First-principles data

Compound	Space group	Case	Functional	Remark	Calculated band-gap energy [eV]	expt.
MgCu3O4	Amm2	on the lattice of MgSn3O4	rev-vdW-DF2	-	0.00	-
tetragonal TiPbO3	P4mm, #99	-	rev-vdW-DF2	-	1.79	-
ScGaN2	P3m1	-	LDA+SOC	-	2.04	-
ZrLi5NAs2	P4/mmm, #123	-	DFT (LDA)	-	0.00	-
Ge2Sc2Te5	P-3m1, #164	-	HSE03	-	0.91	-
Li2HOI	Pnma, #62	-	HSE06@PBE	-	5.43	-
cristobalite-like BPO4	-	-	hybrid DFT (HSE06)	-	9.33	-
K2BiNbO6	Pm	on the lattice of K2TaNbO6	DFT-PBEsol	-	0.00	-
AuYNa2Cl6	Fm-3m, #225	-	hybrid DFT (HSE06)	-	3.20	-
GaAlAsP	Cm	+3% uniaxial strain along [100]	PBE+D4	-	1.35	-
Pd3Na	I4/mmm, #139	(001)-plane biaxial strain: +1%	DFT-PBEsol	-	0.00	-
Ta3SbO10	Pm	+1.5% uniaxial strain along [010]	HSE06@PBE	-	2.43	-
CsPbI3	Pm-3m	-	HSE06@PBE	-	1.57	-
AlInN2	I41/amd, #141	under an applied pressure of 9 GPa	WC	-	1.66	Al0.5In0.5N (alloy, wurtzite, P63mc): optical gap = 2.56 eV (film, sputtered on sapphire, degenerate n-type 10^20-10^21 cm-3, Burstein-Moss shifted)
HgPbSe2	P3m1, #156	-	DFT-PBE	-	0.39	-
CrMoN2	P-3m1	+0.5% biaxial strain in the (10-10) plane	DFT-PBE	doubtful	0.00	-
Ga2PAs	P3m1, #156	-	HSE06@PBE	-	1.71	GaP0.5As0.5 (alloy, F-43m): band gap = 2.05 eV
ScAsSe2Te	R3m, #160	-	GW (G0W0@PBE)	doubtful: the step to a band edge, which was taken from another method's bands, may not hold here	0.54	-
Hf2SnBaO6	Amm2, #38	+0.5% [100] uniaxial strain	DFT-PBE	-	3.46	-
AlN	P63/mmc, #194	-	PBE+D3(BJ)	-	4.92	AlN (P63mc): band gap = 6.1 eV (direct)
W3S4Se2	-	2D sheet, biaxially strained in plane by +4.5%	hybrid DFT (HSE06)	-	1.44	-
BaCaSn2O6	P4/mmm	-	DFT (LDA)	-	1.21	-
InSc6YN8	C2/m, #12	-	DFT-PBEsol	-	0.31	-
3R-TaS2	R3m	-	rev-vdW-DF2	-	0.00	-
TaLuO4	P-4m2, #115	under an applied pressure of 15 GPa	HSE06@PBE	-	4.44	-
2H-WTe2	-	(0001)-plane biaxial strain: +1.5%	GLLB-SC	-	1.17	WTe2 (1T' monolayer, Pmn21): band gap = 0.06 eV (monolayer, film, ARPES)
PbSn3O4	-	sheet	HSE06@PBE	-	3.35	-
Ni2CoGe6	I4/mmm, #139	at the lattice parameters of CoNi2Si6	WC+SOC	-	0.00	-
Pt2NCl	P-4m2	+1.6% biaxial strain in the (001) plane	hybrid DFT (HSE06)	-	0.00	-
PbGeO3	R32, #155	-	DFT-PBE	-	1.00	PbGeO3 (phase not stated): optical gap = 3.94 eV (powder, nanostructure, flower-like microstructures of nanorods 100-300 nm wide, optical absorption edge)
LaHfNO2	I212121	-	HSE06@PBE	-	3.66	LaHfNO2 (Pnma): band gap = 3.35 eV
CrIrK6F12	R-3m, #166	under an applied pressure of 8 GPa	DFT (LDA)	-	2.34	-